When Al8 N5 P3 (P3m1, #156) is calculated with r2SCAN, the V/N is 13.7 Å^3/atom.
When ZnS (R3m) is calculated with DSH+SOC, the calculated band-gap energy is 4.00 eV. Measurements on ZnS (sphalerite, F-43m) find a band gap of 3.6 eV (at Γ).
We ran DD-r2SCANH on Cl6 Cs2 In1 Li1 (Fm-3m, #225) and found that its calculated minimum direct band gap is 6.007 eV.
When Hg1 Pb2 Se1 Te2 (P1, #1) is calculated with HSE06, the E_f is -0.38 eV atom⁻¹.
We ran PBEsol on Al2 Zr1 (P6/mmm, #191) (remark: without LO-TO splitting) and found that its maximum zone-center phonon frequency (no LO-TO splitting) is 410 cm^-1.
We ran r2SCAN+rVV10 on S1 Se2 Si2 Te1 (Cm, #8) and found that its V/N is 29.5 Å^3/atom.
When Cd1 Cu2 S1 Se3 Sn1 (Cm, #8) ([010] axis strained by +3%, remaining dimensions unchanged) is calculated with PBEsol, the calculated band-gap energy is 0.00 eV.
When C2 Nb1 Ta3 (Pm, #6) is calculated with PBEsol (remark: without LO-TO splitting), the maximum zone-center phonon frequency (no LO-TO splitting) is 683 cm^-1.
When La2 Mg1 O4 (Imma, #74) is calculated with PBEsol, the bulk modulus B_0 is 94 GPa.
We ran r2SCAN+SOC on Cd1 Cu2 Ru2 Zn3 (Fmmm, #69) ((001) biaxial strain, ε = +1%) and found that its DOS within ~0.2 eV of E_F is 0.396 states/eV per atom, its strain energy is 2.324 meV per atom and its mean in-plane normal stress in the tension-positive convention is 2.530 GPa.
We ran HSE06 on stannite Cu2CdSiTe4 (uniaxial strain ε = -2% along [100]) (remark: without LO-TO splitting) and found that its maximum zone-center phonon frequency (no LO-TO splitting) is 370 cm^-1.
We ran N12 on Fe1 Pd5 (P-62m, #189) and found that its magnetic moment is 0.78 μ_B/atom.
We ran G0W0+BSE on O6 Si2 Ti1 (C2, #5) and found that its lowest direct exciton binding energy is 2.238 eV, its lowest optically allowed excitonic transition energy is 5.994 eV and its refractive index at 589 nm including excitonic effects is 1.665.
We ran mBEEF on Si3 W2 Zn1 (P4mm, #99) and found that its E_f is 0.02 eV atom⁻¹.
When Rb2P2SO5 (Imm2) is calculated with PBEsol, the average electron effective mass is 0.59 m0.
We ran LDA on 1T-TaTe2 (P-3m1, #164) and found that its V/N is 25.5 Å^3/atom. Experiment gives TaTe2 (C2/m) a volume of 26.32 Å³/atom (diffraction).
We ran SCAN+rVV10 on Be2 Bi1 Sb3 Si2 (C2, #5) and found that its hole effective mass m_h* harmonically averaged over directions is 0.175 m0 and its mixing enthalpy with respect to I-42d BeSiSb2 and I-42d BeSiBi2 is 1.249 meV per atom.
We ran vdW-DF3-opt2 on Au2 Br1 Cs3 (Immm, #71) (P = 1 GPa) and found that its frequency of the lowest Γ-point optical mode (negative values denote imaginary frequencies) is 18.56 cm^-1.
We ran SG4 on As1 Ga2 In2 Sb3 (Pmm2, #25) ((100) biaxial strain, ε = +2%) and found that its V/N is 30.6 Å^3/atom.
When O1 Te3 Zn4 (P-43m, #215) ((001) biaxial strain, ε = +3%) is calculated with PET-OMAD-S (machine-learned potential), the V/N is 23.6 Å^3/atom.
When Bi1 Ge2 Mg2 P3 (C2, #5) is calculated with HSE06, the calculated band-gap energy is 1.41 eV.
When Bi2 O3 (P-421c, #114) is calculated with r2SCAN, the a is 7.851 Å, the length of lattice vector c is 5.635 Å, the density is 8.911 g/cm^3 and the average nearest-neighbor distance ⟨d_NN⟩ is 2.113 Å. In the lab, it shows a = 7.739, c = 5.636 Å (diffraction) and a density of 9.14 g/cm³ (β, tetragonal).
We ran r2SCAN on zinc-blende CoN (P = 9 GPa) and found that its V/N is 9.1 Å^3/atom.
When C4 Hf1 Nb2 Ta1 (Pmm2, #25) is calculated with PET-OMat-S (machine-learned potential), the V/N is 11.6 Å^3/atom.
We ran SCAN+rVV10 on cubic BAs (uniaxial strain ε = -1% along [001]) and found that its V/N is 13.5 Å^3/atom. As measured, unstrained BAs (F-43m) has a volume of 13.63 Å³/atom (diffraction).
We ran WC on Ba1 Ga1 Pd1 (P-6m2, #187) and found that its DOS within ~0.2 eV of E_F is 0.788 states/eV per atom and its ⟨v_F⟩ is 4.412 10⁵ m/s.
We ran PBEsol on MgV2S5O (Cm) (remark: doubtful) and found that its ε_s is 38.2.
When Ni1 O6 Ta2 (C2/m, #12) is calculated with r2SCAN, the magnetic moment is 0.22 μ_B/atom.
When B2 Ba2 Mg1 O6 (C2/m, #12) is calculated with PBEsol (remark: without LO-TO splitting), the maximum zone-center phonon frequency (no LO-TO splitting) is 1220 cm^-1.
We ran MS-PBEl on AlB2-type ZrB2 (P6/mmm) and found that its V/N is 10.3 Å^3/atom. Measurements on it find a volume of 10.18 Å³/atom (diffraction).
We ran PET-OMAD-S (machine-learned potential) on TiAg2Al (Fm-3m) and found that its bulk modulus B_0 is 118 GPa.
When Al1 Cr1 H6 (R-3, #148) is calculated with PET-OMat-S (machine-learned potential), the V/N is 8.7 Å^3/atom.